{"compound": "antifluorite Na2Te", "system": "-1.6% equibiaxial strain in (001)", "method": "PBE", "mean atomic volume [A^3/atom]": 32, "measured": "unstrained Na2Te (Fm-3m): volume 32.42 Å³/atom (diffraction)"}
{"compound": "GeMgN2", "space_group": "P3m1", "system": "-1.5% equibiaxial strain in (0001)", "method": "PBE+D3", "mean atomic volume [A^3/atom]": 12}
{"compound": "fcc Pd", "method": "PBEsol", "mean atomic volume [A^3/atom]": 15, "measured": "volume 14.75 Å³/atom (diffraction)"}
{"compound": "Br2ClCs3", "space_group": "P-3m1", "method": "PBEsol", "mean atomic volume [A^3/atom]": 37}
{"compound": "KO2Sc", "space_group": "R-3m", "method": "vdW-DF-C09", "mean atomic volume [A^3/atom]": 13}
{"compound": "zincblende GaP", "system": "at 0.5 gigapascals", "method": "r2SCAN", "mean atomic volume [A^3/atom]": 20, "measured": "GaP (F-43m) at ambient pressure: volume 20.24 Å³/atom (diffraction)"}
{"compound": "Cd2SSe", "space_group": "P-4m2", "system": "-0.8% equibiaxial strain in (001)", "method": "revTPSS", "mean atomic volume [A^3/atom]": 27}
{"compound": "face-centered cubic Rh", "method": "LDA", "mean atomic volume [A^3/atom]": 13, "measured": "volume 13.75 Å³/atom (diffraction)"}
{"compound": "zincblende BP", "space_group": "F-43m", "method": "PET-OMat-S+D3(BJ) (machine-learned potential)", "mean atomic volume [A^3/atom]": 11, "measured": "volume 11.77 Å³/atom (diffraction)"}
{"compound": "Nb3Ir", "space_group": "Pm-3n", "method": "revPBE", "mean atomic volume [A^3/atom]": 17, "measured": "volume 16.89 Å³/atom (diffraction)"}
{"compound": "As2BGa", "space_group": "P-4m2", "method": "PBE", "mean atomic volume [A^3/atom]": 18}
{"compound": "MoRu", "space_group": "R-3m", "method": "RPBE", "mean atomic volume [A^3/atom]": 15}
{"compound": "Li2AuGa", "space_group": "F-43m", "method": "optB88-vdW", "mean atomic volume [A^3/atom]": 15, "measured": "volume 14.81 Å³/atom (diffraction)"}
{"compound": "AlSb", "space_group": "F-43m", "method": "PET-OMAD-S (machine-learned potential)", "mean atomic volume [A^3/atom]": 29, "measured": "volume 28.86 Å³/atom (diffraction)"}
{"compound": "MgO2Zn", "space_group": "P3m1", "method": "PET-OMAD-S (machine-learned potential)", "mean atomic volume [A^3/atom]": 12}
{"compound": "CMoV", "space_group": "I-4m2", "method": "PBEsol", "mean atomic volume [A^3/atom]": 12}
{"compound": "B2 YZn", "space_group": "Pm-3m", "method": "rVV10", "mean atomic volume [A^3/atom]": 23, "measured": "volume 22.56 Å³/atom (diffraction)"}
{"compound": "Cu2Ir", "space_group": "I4/mmm", "method": "r2SCAN", "mean atomic volume [A^3/atom]": 13}
{"compound": "MoNbTa", "space_group": "P3m1", "method": "r2SCAN", "mean atomic volume [A^3/atom]": 17}
{"compound": "B2 BePd", "space_group": "Pm-3m", "method": "r2SCAN", "mean atomic volume [A^3/atom]": 11, "measured": "volume 11.13 Å³/atom (diffraction)"}
{"compound": "wurtzite CdSe", "space_group": "P63mc", "method": "PBE", "mean atomic volume [A^3/atom]": 30, "measured": "volume 28.05 Å³/atom (diffraction)"}
{"compound": "O4SiSn", "space_group": "I41/a", "method": "rigid-ion Morse (force field)", "mean atomic volume [A^3/atom]": 10}
{"compound": "zincblende InSb", "method": "PBE", "mean atomic volume [A^3/atom]": 37, "measured": "volume 33.98 Å³/atom (diffraction)"}
{"compound": "AlB2-type B2Ti", "system": "at 5 gigapascals", "method": "MS2", "mean atomic volume [A^3/atom]": 8, "measured": "B2Ti (P6/mmm) at ambient pressure: volume 8.55 Å³/atom (diffraction)"}